crystal & symmetry & system & expt. & method & remark & volume [Å³ per atom] \\
\hline
MoPtAl2 & P4/mmm & -3% biaxial strain in the (001) plane & - & r2SCAN-L & - & 14.5 \\
Ag$_{8}$SeF$_{6}$ & R$\bar{3}$ & - & - & PBEsol & - & 15.1 \\
In$_{5}$GaP$_{6}$ & C222 & - & - & r2SCAN+D3(BJ) & - & 24.4 \\
TaNb$_{2}$VN$_{4}$ & Pmm2 & - & - & HSEsol+SOC & - & 10.0 \\
YInAl2N4 & I-4 & - & - & PET-OMAD-S+D3(BJ) (machine-learned potential) & - & 12.9 \\
open-framework silicon (Si24) & - & (010) plane strained biaxially by -1% & unstrained Si (Fd-3m): volume 20.02 Å³/atom (298 K, diffraction) & r2SCAN & - & 21.4 \\
Ta$_{3}$AgAu$_{2}$ & C2/m & - & - & OFR2 & - & 17.0 \\
CdIn$_{2}$GeSbAs$_{3}$ & Cm & - & - & PBEsol & - & 28.0 \\
ZrNbMo & I4mm & - & - & r2SCAN & - & 18.6 \\
Zr$_{2}$AlC & C2/m & - & - & r2SCAN & - & 17.3 \\
Ti$_{3}$NbC$_{2}$ & R$\bar{3}$m & - & - & PBEsol & - & 13.1 \\
Y$_{2}$Rh$_{3}$Si & R$\bar{3}$m & - & - & r2SCAN+SOC & - & 17.2 \\
V$_{3}$P & Pm$\bar{3}$n & - & - & MS1 & - & 12.2 \\
Sb2SSeTe & P21/m, monoclinic & +1% isotropic strain within the (010) plane & - & MACE-MPA-0+D3(BJ) (machine-learned potential) & - & 28.1 \\
silicon monotelluride (SiTe) & Cmc2$_{1}$ & - & - & SCAN+rVV10 & - & 28.6 \\
ordered Mg$_{0.75}$Zn$_{0.25}$O & Pm & - & - & rigid-ion Morse (force field) & - & 12.0 \\
ordered Ga$_{0.75}$Al$_{0.25}$As$_{0.75}$Sb$_{0.25}$ & R3m & - & - & r2SCAN & - & 24.3 \\
LaZn & Imma & - & LaZn (Pm-3m): volume 26.37 Å³/atom (diffraction) & r2SCAN & - & 25.2 \\
V$_{4}$CrNi & P4/mmm & - & - & HSE06 & - & 12.2 \\
Al$_{3}$Zn$_{5}$P$_{4}$ & Cm & - & - & PET-MAD-S 1.6 (machine-learned potential) & doubtful: it relaxed to a cell whose proportions differ from the given one's by over 8% & 16.5 \\
Mg$_{6}$Ti$_{2}$NbPb$_{3}$ & C2/m & - & - & r2SCAN+SOC & - & 20.4 \\
CuAgHgSnSe4 & I-4 & - & - & r2SCAN & - & 26.3 \\
ScNi2Si2 & I4/mmm & - & - & LDA+U & - & 13.2 \\
ordered Sc$_{0.75}$Ga$_{0.25}$N & C2/m & - & - & r2SCAN & - & 11.0 \\